We ran PET-OMAD-S (machine-learned potential) on palladinite (palladium monoxide) and found that its G$_{Hill}$ is 33.87 GPa, its E$_{VRH}$ is 95.17 GPa, its C11 is 212.6 GPa, its C12 is 98.79 GPa, its C13 is 163.3 GPa and its C33 is 325.3 GPa.
When Cu$_{3}$N (cuprous nitride) [P6$_{3}$22] is calculated with AM05, the mean atomic volume is 10.7 Å3/atom. As measured, Cu3N (Pm-3m) has a volume of 13.87 Å³/atom (diffraction).
We ran DFT-PBEsol on Bi$_{4}$O$_{7}$ [P$\bar{1}$] (+1.5% biaxial strain in the (100) plane) (remark: doubtful) and found that its ε$_{∞}$ (isotropic average) is 7.068 and its n$_{∞}$ (orientational average) is 2.659.
We ran LDA+U on Heusler YCu2In [Fm-3m] and found that its electronic DOS in a window of about ±0.2 eV centered on the Fermi energy is 0.335 states/eV per atom and its Fermi-surface average of v$_{F}$ is 6.673 10⁵ m/s.
We ran DFT-PBEsol on CuAl4 [I4/mmm] and found that its electronic DOS in a window of about ±0.2 eV centered on the Fermi energy is 0.350 states/eV per atom.
When LiIrSe2 [R-3m] is calculated with BEEF-vdW, the C13 is 33.79 GPa, the C33 is 59.79 GPa, the C44 is 14.26 GPa, the VRH Poisson's ratio is 0.313, the isotropic aggregate V$_{P}$ is 3.438 km/s and the transverse elastic wave velocity in the polycrystal is 1.795 km/s.
We ran DFT-r2SCAN on V4ZnCuC2 [P-6m2] (remark: doubtful: the average over energy may be far from the value at the Fermi level itself, and can even change the other way) and found that its electronic DOS in a window of about ±0.2 eV centered on the Fermi energy is 0.711 states/eV per atom.
We ran rSCAN on AgIrRu$_{2}$ [Pmmm] (remark: doubtful: it includes the strain energy of another functional's geometry) and found that its formation energy from the elements is 0.38 eV per atom.